r2SCAN+rVV10 run on Ti3Sn (Cmcm) finished: maximum local moment m_max = 0.71 μ_B, magnetic polarization J = 0.00 T, abs(P(EF)) = 0.00 %, magnetic energy difference ΔE = E_other − EFM (lowest-energy other order) = -8 meV per magnetic atom
r2SCAN run on CaMn4Al8 (I4/mmm) finished: maximum local moment m_max = 3.09 μ_B, magnetic polarization J = 0.00 T, abs(P(EF)) = 0.00 %, magnetic energy difference ΔE = E_other − EFM (lowest-energy other order) = -18 meV per magnetic atom
r2SCAN+U run on MgV13O18 (P1) finished: maximum local moment m_max = 1.96 μ_B, magnetic polarization J = 0.00 T, magnetic energy difference ΔE = E_other − EFM (lowest-energy other order) = -126 meV per magnetic atom
r2SCAN+U run on TiV3O8 (P1) finished: maximum local moment m_max = 0.81 μ_B, magnetic polarization J = 0.25 T, magnetic energy difference ΔE = E_other − EFM (lowest-energy other order) = 1 meV per magnetic atom
r2SCAN run on Ba3O (R-3) (remark: the magnetic order is undecided) finished: maximum local moment m_max = 0.11 μ_B, magnetic polarization J = 0.14 T, abs(P(EF)) = 65 %
r2SCAN+U run on NiGaCrO4 (P4122) finished: maximum local moment m_max = 2.43 μ_B, magnetic polarization J = 0.00 T, magnetic energy difference ΔE = E_other − EFM (lowest-energy other order) = -8 meV per magnetic atom
r2SCAN run on Ba2MnZn2As2O2 (I4/mmm) (remark: the magnetic order is undecided) finished: maximum local moment m_max = 4.00 μ_B, magnetic polarization J = 0.33 T, abs(P(EF)) = 46 %, magnetic energy difference ΔE = E_other − EFM (lowest-energy other order) = -3 meV per magnetic atom
r2SCAN run on Fe7Ir (Im-3m) finished: maximum local moment m_max = 2.92 μ_B, magnetic polarization J = 2.38 T, magnetic energy difference ΔE = E_other − EFM (lowest-energy other order) = 158 meV per magnetic atom
r2SCAN run on ZrFe3Si2 (P6/mmm) finished: maximum local moment m_max = 2.37 μ_B, magnetic polarization J = 0.00 T, abs(P(EF)) = 0.00 %, magnetic energy difference ΔE = E_other − EFM (lowest-energy other order) = -111 meV per magnetic atom
r2SCAN+U run on BaNi2F6 (Pnma) finished: maximum local moment m_max = 1.74 μ_B, magnetic polarization J = 0.00 T, magnetic energy difference ΔE = E_other − EFM (lowest-energy other order) = -27 meV per magnetic atom
r2SCAN run on CaMn3Al9 (C2/m) (remark: the magnetic order is undecided) finished: maximum local moment m_max = 2.82 μ_B, magnetic polarization J = 0.00 T, abs(P(EF)) = 0.00 %, magnetic energy difference ΔE = E_other − EFM (lowest-energy other order) = -13 meV per magnetic atom
r2SCANh run on Dy2MnPdO6 (P2_1/c) (remark: 4f moments left out) finished: maximum local moment m_max = 2.58 μ_B, magnetic polarization J = 0.00 T, magnetic energy difference ΔE = E_other − EFM (lowest-energy other order) = -12 meV per magnetic atom
r2SCAN+U run on ScCr2SbO8 (Cm) finished: maximum local moment m_max = 1.50 μ_B, magnetic polarization J = 0.00 T, magnetic energy difference ΔE = E_other − EFM (lowest-energy other order) = -11 meV per magnetic atom
PBEsol run on CaMn2Ge2 (I4/mmm) finished: maximum local moment m_max = 2.10 μ_B, magnetic polarization J = 0.00 T, abs(P(EF)) = 0.00 %, magnetic energy difference ΔE = E_other − EFM (lowest-energy other order) = -19 meV per magnetic atom [measured: ordered moment = 2.7 μB (for Mn, 2 K, neutron diffraction)]
r2SCAN run on MgV4Ru5 (P4/mmm) (remark: the magnetic order is undecided) finished: maximum local moment m_max = 0.59 μ_B, magnetic polarization J = 0.12 T, abs(P(EF)) = 57 %, magnetic energy difference ΔE = E_other − EFM (lowest-energy other order) = 0.0 meV per magnetic atom
r2SCAN+rVV10 run on Cs2AgZn2 (R-3m) (remark: the magnetic order is undecided) finished: maximum local moment m_max = 0.02 μ_B, magnetic polarization J = 0.02 T, abs(P(EF)) = 22 %
r2SCAN run on VSCl (C2/m) finished: maximum local moment m_max = 1.72 μ_B, magnetic polarization J = 0.37 T, magnetic energy difference ΔE = E_other − EFM (lowest-energy other order) = 1 meV per magnetic atom
r2SCAN run on ZrFe3Ge2 (Pmmn) finished: maximum local moment m_max = 2.99 μ_B, magnetic polarization J = 0.81 T, abs(P(EF)) = 0.00 %, magnetic energy difference ΔE = E_other − EFM (lowest-energy other order) = -31 meV per magnetic atom
r2SCAN run on CrCoSi (Pnma) finished: maximum local moment m_max = 2.72 μ_B, magnetic polarization J = 0.00 T, magnetic energy difference ΔE = E_other − EFM (lowest-energy other order) = -255 meV per magnetic atom
r2SCAN+rVV10 run on Cs2MnTe2 (Ibam) finished: maximum local moment m_max = 4.33 μ_B, magnetic polarization J = 0.00 T, magnetic energy difference ΔE = E_other − EFM (lowest-energy other order) = -95 meV per magnetic atom
r2SCAN+rVV10 run on La2GeSi2 (Cmcm) (remark: the magnetic order is undecided) finished: maximum local moment m_max = 0.12 μ_B, magnetic polarization J = 0.04 T, abs(P(EF)) = 29 %
r2SCAN run on Fe6BP (P2_1/m) finished: maximum local moment m_max = 2.72 μ_B, magnetic polarization J = 1.92 T, abs(P(EF)) = 39 %, magnetic energy difference ΔE = E_other − EFM (lowest-energy other order) = 48 meV per magnetic atom
r2SCAN+U run on Zn3Al4Cr2O12 (C2/m) finished: maximum local moment m_max = 2.45 μ_B, magnetic polarization J = 0.00 T, magnetic energy difference ΔE = E_other − EFM (lowest-energy other order) = -8 meV per magnetic atom
r2SCAN run on Fe3Pt4Ag (P4/mmm) finished: maximum local moment m_max = 3.33 μ_B, magnetic polarization J = 1.11 T, abs(P(EF)) = 52 %, magnetic energy difference ΔE = E_other − EFM (lowest-energy other order) = 5 meV per magnetic atom
r2SCAN+rVV10 run on NbFeGe (P-62m) finished: maximum local moment m_max = 2.44 μ_B, magnetic polarization J = 0.00 T, abs(P(EF)) = 0.00 %, magnetic energy difference ΔE = E_other − EFM (lowest-energy other order) = -134 meV per magnetic atom
r2SCAN run on Sr2FeO3 (Immm) finished: maximum local moment m_max = 3.30 μ_B, magnetic polarization J = 0.00 T, magnetic energy difference ΔE = E_other − EFM (lowest-energy other order) = -120 meV per magnetic atom [measured: Sr2FeO3 (phase not stated): ordered moment = 3.1 μB (for Fe)]
r2SCAN+U run on TiVO4 (C2221) finished: maximum local moment m_max = 0.81 μ_B, magnetic polarization J = 0.17 T, magnetic energy difference ΔE = E_other − EFM (lowest-energy other order) = 1 meV per magnetic atom
r2SCAN run on MgFeGaO4 (P4_122) finished: maximum local moment m_max = 3.92 μ_B, magnetic polarization J = 0.00 T, magnetic energy difference ΔE = E_other − EFM (lowest-energy other order) = -14 meV per magnetic atom
r2SCAN run on Co2CrGa Heusler alloy finished: maximum local moment m_max = 1.65 μ_B, magnetic polarization J = 0.79 T, abs(P(EF)) = 66 %, magnetic energy difference ΔE = E_other − EFM (lowest-energy other order) = 5 meV per magnetic atom [measured: saturation moment per atom = 0.7525 μB]
r2SCAN+U run on NH4MnF3 (Pnma) finished: maximum local moment m_max = 4.25 μ_B, magnetic polarization J = 0.00 T, magnetic energy difference ΔE = E_other − EFM (lowest-energy other order) = -26 meV per magnetic atom
r2SCAN run on Mn3Os13 (Amm2) finished: maximum local moment m_max = 3.23 μ_B, magnetic polarization J = 0.10 T, abs(P(EF)) = 9 %, magnetic energy difference ΔE = E_other − EFM (lowest-energy other order) = -138 meV per magnetic atom
r2SCAN run on GdAl22O34 (P-1) finished: maximum local moment m_max = 7.13 μ_B, magnetic polarization J = 0.00 T, magnetic energy difference ΔE = E_other − EFM (lowest-energy other order) = -28 meV per magnetic atom